Calculated properties

PET-OMAD-S (machine-learned potential) run on orthorhombic Li₄Cl₃Br in Cmmm, uniaxial strain ε = -2% along [100] finished: volume per atom = 17.0 Å³/atom
PBEsol run on Ag2NiSn in Fm-3m finished: DOS within ~0.2 eV of EF = 0.504 states/eV per atom, Fermi velocity averaged over the Fermi surface = 6.466 10⁵ m/s
GW (G₀W₀@PBE) run on monoclinic SnSi₃O₈ in P2/m finished: calculated minimum direct band gap = 4.952 eV
HSE06 run on tetragonal HfSiO₄ (hafnium(IV) silicate) in I4̄m2 finished: calculated band-gap energy = 5.63 eV [lab value: HfSiO4 (amorphous): band gap 6.0 eV]
PBEsol run on cubic AlGaO₃ in Pm3̄m finished: volume per atom = 9.6 Å³/atom
PW91 run on monoclinic VTi₂WO₈ in C2/m, +0.5% (010) biaxial strain finished: magnetic moment per atom = 0.22 μB/atom
r2SCAN run on face-centered cubic copper finished: volume per atom = 11.5 Å³/atom [lab value: volume 11.83 Å³/atom (diffraction)]
LDA run on orthorhombic Sn₂Zn₂Ti₂Zr in Fmmm, -3% (010) biaxial strain finished: strain energy per atom = 29.77 meV atom⁻¹, average in-plane stress (σxx + σyy)/2 (tensile > 0) = -9.667 GPa